Computed values

hexagonal InN | WC | average volume per atom: 15.9 Å^3/atom; vs observed: volume = 15.39 Å³/atom (diffraction)
Fe₄Cu₅PrGe₄ (I4/mcm) | DFT (PBE) | average volume per atom: 14.3 Å^3/atom
ordered Zr<sub>0.5</sub>Hf<sub>0.5</sub>Si (Pmmm) | MACE-MPA-0 (machine-learned potential) | average volume per atom: 18.1 Å^3/atom
Nb<sub>2</sub>WMoS<sub>8</sub> (Pmm2), +3% [100] uniaxial strain | PBE+D3(BJ) | average volume per atom: 18.4 Å^3/atom
ordered GaP<sub>0.875</sub>Sb<sub>0.125</sub> (Cm), +4.5% [010] uniaxial strain | GFN1-xTB (tight binding) | average volume per atom: 23.7 Å^3/atom
ordered AlAs<sub>0.8</sub>Sb<sub>0.2</sub> (R3m) | MACE-MPA-0+D3(BJ) (machine-learned potential) | average volume per atom: 23.8 Å^3/atom
Sr<sub>2</sub>HfSnO<sub>6</sub> (P4/m), under biaxial strain of +2% in the (001) plane | MACE-MPA-0+D3(BJ) (machine-learned potential) | average volume per atom: 14.0 Å^3/atom
BaPb<sub>3</sub> (R-3m), +2% [0001] uniaxial strain | PET-MAD-S 1.6 (machine-learned potential) | average volume per atom: 34.7 Å^3/atom
WTeMo<sub>2</sub>O<sub>12</sub> (I4mm), under biaxial strain of +3% in the (001) plane | SevenNet-l3i5 (machine-learned potential) | average volume per atom: 15.1 Å^3/atom
NiAl<sub>3</sub> (R-3m), +1.5% [0001] uniaxial strain | EAM (force field) | average volume per atom: 14.3 Å^3/atom
InAlO3 (Pm-3m), at 2 GPa | revPBE | average volume per atom: 10.4 Å^3/atom
BaHg<sub>2</sub>As<sub>2</sub> (I4/mmm), -1.2% [110] uniaxial strain | DFT (PBEsol) | average volume per atom: 25.3 Å^3/atom
SiO<sub>2</sub> (Pna2<sub>1</sub>) | non-SCC DFTB (tight binding) | average volume per atom: 13.9 Å^3/atom; vs observed: SiO2 (P3221): volume = 12.56 Å³/atom (diffraction)
SrTiO<sub>2</sub>Se (Pmm2) | PET-OMat-S (machine-learned potential) | average volume per atom: 18.2 Å^3/atom
YSc<sub>2</sub>In<sub>2</sub>N<sub>5</sub> (Imm2), +0.5% [100] uniaxial strain | SevenNet-l3i5 (machine-learned potential) | average volume per atom: 12.9 Å^3/atom
Ag<sub>2</sub>SnCl<sub>6</sub> (Fm-3m) | SevenNet-0 (machine-learned potential) | average volume per atom: 26.4 Å^3/atom
ordered Ga<sub>1.5</sub>Al<sub>0.5</sub>O<sub>3</sub> (Cm) | RPBE | average volume per atom: 11.0 Å^3/atom
Al<sub>6</sub>P<sub>5</sub>As (P-4m2), at a pressure of 3 GPa | GFN1-xTB (tight binding) | average volume per atom: 20.6 Å^3/atom
W3MoSe8 (Imm2) | PBE+D3(BJ) | average volume per atom: 19.8 Å^3/atom
CuAu-ordered Ga<sub>0.5</sub>Al<sub>0.5</sub>As (P-4m2) | DFT-LDA | average volume per atom: 22.3 Å^3/atom
TiMoRu<sub>2</sub> (P4/mmm) | DFT (PBEsol) | average volume per atom: 14.2 Å^3/atom
β-Si<sub>3</sub>N<sub>4</sub>, P63/m symmetry prior to optimization | PET-MAD-S 1.6+D3(BJ) (machine-learned potential) | average volume per atom: 10.3 Å^3/atom; vs observed: volume = 10.40 Å³/atom (295 K, diffraction)
Mn2SeTe (P-6m2), -2.4% biaxial strain in the (0001) plane | PET-OMat-S (machine-learned potential) | average volume per atom: 20.5 Å^3/atom
Ga<sub>3</sub>AsSb<sub>2</sub> (I-4m2) | LAK | average volume per atom: 28.4 Å^3/atom
In<sub>3</sub>N<sub>2</sub>Sb (Imm2) | PET-OMat-S (machine-learned potential) | average volume per atom: 21.0 Å^3/atom
ordered Ga<sub>0.125</sub>Al<sub>0.875</sub>P (R3m), under biaxial strain of +2% in the (11-20) plane | PET-MAD-S 1.6+D3(BJ) (machine-learned potential) | average volume per atom: 20.8 Å^3/atom
orthorhombic CuSe, under biaxial strain of -0.8% in the (001) plane | vdW-DF-C09 | average volume per atom: 19.3 Å^3/atom; vs observed: unstrained CuSe (P63/mmc): volume = 19.31 Å³/atom (diffraction)
GeSi3 (R-3m) | DFT (PBEsol) | average volume per atom: 20.7 Å^3/atom
Ru₂TiCrO₈ (P2/m) | PET-MAD-S 1.6 (machine-learned potential) | average volume per atom: 10.1 Å^3/atom
GaAlO3 (P21), -0.75% uniaxial strain along [100] | PET-MAD-S 1.6 (machine-learned potential) | average volume per atom: 13.7 Å^3/atom
PbSiP<sub>2</sub> (P3m1), at a pressure of 8 GPa | optB88-vdW | average volume per atom: 22.5 Å^3/atom
Ga<sub>2</sub>AlN<sub>3</sub> (P3m1), under biaxial strain of +1.6% in the (10-10) plane | DFT (PBEsol) | average volume per atom: 11.3 Å^3/atom